First-principles data

crystal & space group & system & functional & remark & computed band gap [eV] & expt. \\
\hline
orthorhombic W5Ge & Cmmm & - & DFT (r2SCAN) & - & 0.00 & - \\
monoclinic Co3AuNi4 & Cm & - & HISS & - & 0.00 & - \\
monoclinic C2H9N4O4P & Cc & - & PBEsol+D3 & - & 4.78 & - \\
tetragonal ZnSn3O4 & I4mm & - & DD-RSH-CAM & - & 2.05 & - \\
rhombohedral Ge4P5N3 & R3 & - & DFT (r2SCAN) & - & 0.00 & - \\
hexagonal TiTe2 & P6_3/mmc & - & DFT-LDA & - & 0.00 & TiTe2 (P-3m1): band gap = 0 eV (metallic, no gap) \\
CO2 & P42/mnm & - & HSE06+D3 & - & 8.33 & - \\
triclinic C6Al2Cl10N2S4 & P-1 & - & HSE06+D3 & - & 1.51 & - \\
monoclinic C7H10O5 & P2_1 & under an applied pressure of 6 GPa & DD-r2SCANH & - & 8.36 & - \\
cubic Cu6SnO8 & Fm-3m & under an applied pressure of 3 GPa & DFT (PBEsol) & - & 0.00 & - \\
tetragonal Ni5Au2Sb & I4/mmm & - & hybrid DFT (HSE06) & doubtful: it relaxed to a cell whose proportions differ from the given one's by over 8% & 0.00 & - \\
trigonal Ir4NiCu5 & P3m1 & - & HISS & - & 0.00 & - \\
LaRuOsSi2 & I-4m2 & - & hybrid DFT (HSE06) & - & 0.00 & - \\
trigonal Be4CdSe5 & P3m1 & - & hybrid DFT (HSE06) & - & 1.82 & - \\
V2GaC MAX phase & - & - & HSEsol & - & 0.00 & - \\
monoclinic Ag2Cd2InGa & Pm & (001) plane strained biaxially by +3.6% & PBEsol+D3(BJ) & - & 0.00 & - \\
Mg3Y3Hg3TlIn2 & Imm2 & - & hybrid DFT (HSE06) & - & 0.00 & - \\
InGeS3 & C2/m & - & HSE06+D3(BJ) & - & 1.49 & - \\
orthorhombic BaLaCuS3 & Cmcm & - & mBEEF & - & 1.85 & - \\
monoclinic BaSr2Mg3O6 & C2 & sheared by +1.5% between the [100] and [010] axes & hybrid DFT (HSE06) & - & 4.62 & - \\
monoclinic CoNi2Ag3Sn6 & Pm & - & hybrid DFT (HSE06) & - & 0.00 & - \\
monoclinic Ti2W2CoPt3Si8 & C2/m & under an applied pressure of 8 GPa & GAM & - & 0.00 & - \\
trigonal Sn4HfS4Se6 & P3m1 & - & r2SCAN+D3(BJ) & - & 0.99 & - \\
orthorhombic CH3SiNO & Pnma & - & rev-vdW-DF2 & - & 5.95 & - \\
rhombohedral H6SeSBr2 & R3m & (0001) plane strained biaxially by -1% & HSE06+D3 & - & 5.43 & - \\
tetragonal SrO2 & I4/mmm & under an applied pressure of 12 GPa & hybrid DFT (HSE06) & - & 4.51 & - \\
tetragonal Pb2AlTaO6 & P4/mmm & P4/mmm ordered phase, 67% dissimilar pairs & hybrid DFT (HSE06) & - & 3.05 & - \\
Sr2Pt4Si3 & I-4m2 & -3% biaxial strain in the (100) plane, other dimensions held & r2SCAN-L & - & 0.00 & - \\
rhombohedral Li2SiWO6 & R-3 & R-3 ordered phase, 100% dissimilar pairs & TASK & - & 3.82 & - \\
tetragonal TaRuCo2 & P4/mmm & - & BEEF-vdW & - & 0.00 & - \\
triclinic Ag2HgSiSeTe3 & P1 & - & MGGAC & - & 1.05 & - \\
orthorhombic CBrN & Pmmn & - & HSE06+D3(BJ) & - & 6.12 & - \\